tetragonal GaNi5P [P4/mmm], (100)-plane biaxial strain: -1% / DFT (LDA) / volume: 10.7 Å³ per atom
Zn3In2Se6 [R3], +0.75% uniaxial strain along [11-20] / HSE12 / computed smallest direct gap: 2.208 eV
tetragonal NbRuBa2O6 [P4/mmm], P4/mmm-type order, 67% pairs of dissimilar atoms / PET-OMat-S (machine-learned potential) / energy relative to the Fm-3m order: 17.64 meV/atom
trigonal AlIn2As2Sb [P-3m1], (0001)-plane biaxial strain: -1% / hybrid DFT (HSE06) / computed band gap: 0.00 eV
Li2MnSiO4 [Pmn21] / PBE+U / formation energy: -2.70 eV per atom
Ba2Zr2S5 [P4/mmm] / DFT (PBEsol) / formation energy: -1.81 eV per atom
tetragonal Pt3Fe [I4/mmm], (001)-plane biaxial strain: +0.75% / DFT (LDA) / volume: 14.1 Å³ per atom [measured: unstrained Pt3Fe (Pm-3m): volume = 14.42 Å³/atom (diffraction)]
tetragonal Pt3BaSi [P4/nmm] / DFT (r2SCAN) / bulk modulus: 126 GPa
tetragonal NiRuSc2 [P4/mmm] / hybrid DFT (HSE06) / lowest optical phonon at the zone centre (negative if imaginary): 144.2 cm⁻¹
cubic SnFeY3 [Pm-3m] / BLYP / volume: 28.0 Å³ per atom
triclinic C6H2B2F2Se4 [P-1] / HSE06+D3(BJ) (remark: doubtful) / mean electron effective mass: 1.09 electron masses
rhombohedral Zr5Se8 [R-3m] / GFN1-xTB (tight binding) / density of states within about 0.4 eV of the Fermi level: 2.523 states/eV per atom
monoclinic Al3InN2As2 [Cm], at 3 gigapascals / DFT (r2SCAN) / volume: 16.5 Å³ per atom
orthorhombic PbHgBeSe4 [Ama2] / optB86b-vdW / computed band gap: 0.00 eV
MgCdZn2S4 [R3m], +1.5% biaxial strain in the (0001) plane / DFT (r2SCAN) / hole mass (harmonic mean over directions): 0.573 m_e / energy relative to the unstrained cell: 3.384 meV/atom / mean in-plane stress, positive in tension: 1.743 GPa
trigonal Sn5S6Te4 [P3m1] / vdW-DF-C09 / density of states within about 0.4 eV of the Fermi level: 0.302 states/eV per atom